formula & symmetry & theory & mean atomic volume [Å3/atom] & experiment \\
\hline
B6 La3 Mg2 Si4 & Amm2 & r²SCAN & 16.1 & - \\
InAlSb2 (indium aluminum antimonide) & P3m1 & r2SCAN+rVV10 & 31.8 & - \\
Nb3 P2 Te2 & R-3m & r2SCAN+rVV10 & 20.7 & - \\
K3CuMo2O8 (potassium copper molybdenum oxide) & P21/c & r²SCAN & 16.9 & - \\
mercurous bromide (HgBr) & P-3m1 & r2SCAN+rVV10 & 30.6 & HgBr (I4/mmm): volume 30.00 Å³/atom (diffraction) \\
Br1 Cl1 Ga1 & C2/m & r2SCAN+D4 & 29.2 & - \\
CaCdTi2O6 & R3 & r²SCAN & 11.3 & - \\
LiTlC4 (lithium thallium carbide) & Immm & r2SCAN+rVV10 & 14.3 & - \\
Fr2MgH4 & C2/m & r2SCAN+rVV10 & 24.0 & - \\
WMoS4 (tungsten molybdenum sulfide) & P-6m2 & HSE06+D3 & 16.7 & - \\
BaThF6 (barium thorium fluoride) & P-6m2 & r²SCAN & 15.0 & - \\
rhenium(V) oxide (Re2O5) & Cmmm & r²SCAN & 12.8 & - \\
NiAlSi2 (nickel aluminum silicide) & P3m1 & r2SCAN+rVV10 & 15.3 & - \\
Na2CdBi intermetallic & Fm-3m & r²SCAN & 26.3 & - \\
KCaP & P63/mmc & r²SCAN & 25.2 & - \\
MoCoP2 (molybdenum cobalt phosphide) & P63/mmc & r²SCAN & 13.1 & - \\